First-principles data

[MACE-MPA-0 (machine-learned potential)] iron palladium boride FePdB [Cm, no. 8]: atomic volume = 10.6 Å3/atom
[MACE-MPA-0 (machine-learned potential)] NaCuI2O6 [Pc, no. 7]: atomic volume = 19.1 Å3/atom
[PET-OMat-S+D3(BJ) (machine-learned potential)] WSTe [R3m, no. 160], 4 GPa: atomic volume = 19.5 Å3/atom
[DFT-PBEsol] B6N5P [Cm, no. 8]: atomic volume = 6.8 Å3/atom
[PET-OMat-S (machine-learned potential)] cerium zirconium oxide Ce3ZrO8 [C2/c, no. 15], biaxially strained by +3.6% in the (010) plane: atomic volume = 14.0 Å3/atom
[DFT-PBE] ordered Zr0.5Ti0.5Si [Pmn21, no. 31], biaxially strained by -3% in the (001) plane: atomic volume = 15.6 Å3/atom
[DFT (LDA)] ordered Ge0.5Sn0.5TiC [P3m1, no. 156]: atomic volume = 15.9 Å3/atom
[MACE-MPA-0 (machine-learned potential)] TiSi3O8 [R3m, no. 160]: atomic volume = 19.0 Å3/atom
[DFT-PBE] clinoenstatite (magnesium metasilicate): atomic volume = 10.8 Å3/atom [expt.: volume 10.45 Å³/atom (diffraction)]
[DFT-r2SCAN] ordered Ge0.5Si0.5C [R3m, no. 160]: atomic volume = 11.2 Å3/atom
[TPSS] ordered Sn0.5Ge0.5O2 [Cmmm, no. 65], biaxially strained by +1% in the (001) plane: atomic volume = 11.2 Å3/atom
[DFT-PBEsol] gallium monoarsenide: atomic volume = 22.7 Å3/atom [expt.: volume 22.59 Å³/atom (diffraction)]
[DFT-PBEsol] ZrSi2 [Cmcm]: atomic volume = 16.3 Å3/atom [expt.: volume 16.71 Å³/atom (diffraction)]
[PET-MAD-S 1.6 (machine-learned potential)] hafnium tin nitride Hf3Sn3N8 [R-3m, no. 166], biaxially strained by -1% in the (11-20) plane: atomic volume = 12.9 Å3/atom
[PBEsol+SOC] rocksalt stannous selenide: atomic volume = 26.3 Å3/atom [expt.: volume 27.27 Å³/atom (diffraction)]
[DFT-PBE] ordered Cd0.5Zn0.5SnO3 [R3, no. 146]: atomic volume = 12.9 Å3/atom
[DFT-PBE] strontium titanium trioxide [Imma, no. 74], biaxially strained by -2.4% in the (001) plane: atomic volume = 11.8 Å3/atom [expt.: unstrained SrTiO3 (Pm-3m): volume 11.91 Å³/atom (diffraction)]
[GFN1-xTB (tight binding)] ordered In0.4Ga0.2Al0.4P [R3m, no. 160]: atomic volume = 23.3 Å3/atom
[DFT-PBE] RuCS [Pmn21, no. 31], biaxially strained by -3.6% in the (100) plane: atomic volume = 11.4 Å3/atom
[MACE-MPA-0 (machine-learned potential)] Ba3SrO2Cl4 [Cm]: atomic volume = 29.6 Å3/atom
[DFT-PBEsol] ordered In1.5Al0.5O3 [R-3, no. 148], R3-ordered, unlike-pair fraction 12%: atomic volume = 11.7 Å3/atom
[GFN1-xTB (tight binding)] zincblende Sn0.5Ge0.5: atomic volume = 28.3 Å3/atom
[DFT-PBEsol] cesium lanthanum sulfide CsLaS2 [R-3m, no. 166], biaxially strained by +3% in the (0001) plane: atomic volume = 32.6 Å3/atom
[DFT-PBEsol] Co2AlO4 [Imma] (remark: not the ground state; doubtful): atomic volume = 9.2 Å3/atom
[DFT-PBE] iron platinum arsenide FePtAs [P-62m, no. 189]: atomic volume = 15.0 Å3/atom
[revTPSS] Ti5Al2C3 MAX phase: atomic volume = 13.0 Å3/atom
[DFT-PBE] rocksalt silver monobromide: atomic volume = 24.9 Å3/atom [expt.: volume 24.04 Å³/atom (diffraction)]
[RPBE+D3] diarsenic triselenide [C2/m, no. 12]: atomic volume = 24.8 Å3/atom [expt.: volume 23.13 Å³/atom (diffraction)]
[MACE-MPA-0 (machine-learned potential)] Ru-Rh-Co-Al compound RuRhCo2Al4 [Pmm2, no. 25]: atomic volume = 12.6 Å3/atom
[DFT-PBEsol] InGa5As6 [P3m1], -2% uniaxial strain along [0001]: atomic volume = 23.3 Å3/atom
[SevenNet-l3i5 (machine-learned potential)] SnTeO5 [Amm2, no. 38]: atomic volume = 14.6 Å3/atom
[PET-MAD-S 1.6 (machine-learned potential)] Li2La2Hf3Se10 [I4/mmm], at 4 GPa: atomic volume = 22.8 Å3/atom